Computed values

## AgPd₂Ba₂ (space group C2/c)
PBEsol results
volume: 25.5 Å³ per atom

## γ-manganese sulfide (space group P6₃mc), pressurized to 0.5 GPa
PBEsol results
remark: not the ground state
volume: 21.0 Å³ per atom
experimental value: MnS (F-43m) at ambient pressure: volume = 21.95 Å³/atom (diffraction)

## InScGe2O7 (space group C2)
MACE-MPA-0+D3(BJ) (machine-learned potential) results
volume: 12.9 Å³ per atom

## SmAsO4 (space group I41/a), +0.8% biaxial strain in the (001) plane
PBEsol results
volume: 12.3 Å³ per atom